We ran PET-OMat-S (machine-learned potential) on rhombohedral RuPbP<sub>2</sub> (R3m) (at 6 GPa) and found that its atomic volume is 21.5 Å³/atom. We ran vdW-DF-cx on tetragonal CuAgBr<sub>2</sub> (P-4m2) and found that its atomic volume is 24.2 Å³/atom. We ran vdW-DF2 on Cd3SeTe2 (P3m1) and found that its atomic volume is 37.6 Å³/atom. When hexagonal PtMoS<sub>4</sub> (P-6m2) is calculated with LDA, the atomic volume is 17.6 Å³/atom. We ran r²SCAN on Cu3Au-type Pt<sub>3</sub>Ti (+1.2% biaxial strain in the (001) plane) and found that its atomic volume is 15.3 Å³/atom. Experiment gives unstrained Pt3Ti (Pm-3m) a volume of 14.80 Å³/atom (diffraction). We ran PBEsol on bcc Ta and found that its atomic volume is 17.7 Å³/atom. In experiments on Ta (Im-3m), the volume is 18.06 Å³/atom (diffraction). When PbSi3C2Ge2 (P3m1) is calculated with GFN1-xTB (tight binding), the atomic volume is 17.3 Å³/atom. We ran PET-OMat-S+D3(BJ) (machine-learned potential) on wurtzite-derived MgGeN<sub>2</sub> and found that its atomic volume is 11.8 Å³/atom. When hexagonal ZnCd<sub>2</sub>Te<sub>3</sub> (P6<sub>3</sub>mc) is calculated with PBE, the atomic volume is 34.0 Å³/atom. When monoclinic ordered Ge<sub>0.5</sub>Si<sub>0.5</sub>O<sub>2</sub> (Cm) (-3% biaxial strain in the (100) plane) is calculated with PBE, the atomic volume is 18.5 Å³/atom. We ran PBE on tetragonal Ti<sub>2</sub>PbCaO<sub>6</sub> (I4mm) and found that its atomic volume is 13.4 Å³/atom. When rutile-type SiO<sub>2</sub> (at 5 GPa) is calculated with revPBE+D3(BJ), the atomic volume is 7.7 Å³/atom. Measurements on SiO2 (P42/mnm) at ambient pressure find a volume of 7.75 Å³/atom (diffraction). When trigonal Al<sub>2</sub>B<sub>2</sub>N<sub>3</sub>As (P3m1) is calculated with rev-vdW-DF2, the atomic volume is 10.5 Å³/atom. When tetragonal TiSnSr<sub>2</sub>O<sub>6</sub> (P4/mmm) (at 3 GPa) is calculated with PET-OMat-S (machine-learned potential), the atomic volume is 12.8 Å³/atom. We ran PBE on ZrGa2-type Al<sub>2</sub>Ti and found that its atomic volume is 16.0 Å³/atom. As measured, Al2Ti (Cmmm) has a volume of 16.09 Å³/atom (diffraction). When Ta3Nb4N7 (I4/mmm) (-3% biaxial strain in the (001) plane) is calculated with MACE-MPA-0 (machine-learned potential), the atomic volume is 10.8 Å³/atom. We ran PBEsol on hexagonal AlWTa (P-6m2) and found that its atomic volume is 16.5 Å³/atom. We ran PET-OMat-S (machine-learned potential) on hexagonal AgK<sub>5</sub>S<sub>3</sub> (P-62m) (+1% biaxial strain in the (0001) plane) and found that its atomic volume is 34.5 Å³/atom. When CrSi2 (P6422) (-2.25% biaxial strain in the (0001) plane) is calculated with PBE, the atomic volume is 11.6 Å³/atom. Experimentally, unstrained CrSi2 (P6422) has a volume of 12.02 Å³/atom (diffraction). We ran LDA on monoclinic Pb<sub>3</sub>Sn<sub>2</sub>Si<sub>3</sub> (Pm) (at 1.5 GPa) and found that its atomic volume is 29.1 Å³/atom. When hexagonal AlBN<sub>2</sub> (P-6m2) (at 1.5 GPa) is calculated with PBE+D3(BJ), the atomic volume is 11.6 Å³/atom. We ran PET-OMat-S (machine-learned potential) on rhombohedral AlGaNP (R3m) and found that its atomic volume is 15.9 Å³/atom. We ran MACE-MPA-0 (machine-learned potential) on tetragonal Zn<sub>2</sub>MnS<sub>3</sub> (I-4m2) and found that its atomic volume is 20.7 Å³/atom. We ran PBE on CrFeO3 (R-3) (-1.2% uniaxial strain along [0001]) and found that its atomic volume is 10.0 Å³/atom. We ran SevenNet-l3i5 (machine-learned potential) on rock-salt HfC (Fm-3m) (+1% uniaxial strain along [001]) and found that its atomic volume is 12.7 Å³/atom. When rhombohedral GaAuNI (R3m) is calculated with vdW-DF, the atomic volume is 23.9 Å³/atom. When monoclinic CuNaH<sub>2</sub>O<sub>2</sub> (Pm) is calculated with SevenNet-l3i5 (machine-learned potential), the atomic volume is 10.4 Å³/atom. When monoclinic Cd<sub>4</sub>PbS<sub>5</sub> (C2/m) is calculated with r²SCAN, the atomic volume is 21.4 Å³/atom. We ran BLYP on FeB-type HfSi (Pnma) and found that its atomic volume is 17.9 Å³/atom. When it is measured, the volume is 16.97 Å³/atom (diffraction). We ran PBE on tetragonal TaLuN<sub>2</sub>F<sub>2</sub> (P-4m2) and found that its atomic volume is 12.1 Å³/atom. When vacancy-ordered double perovskite SnK<sub>2</sub>Cl<sub>6</sub> (Fm-3m) is calculated with PET-OMat-S (machine-learned potential), the atomic volume is 30.0 Å³/atom. In the lab, it shows a volume of 27.64 Å³/atom (diffraction). When orthorhombic GeSc<sub>2</sub>Te<sub>4</sub> (Cmme) is calculated with PBEsol, the atomic volume is 27.8 Å³/atom.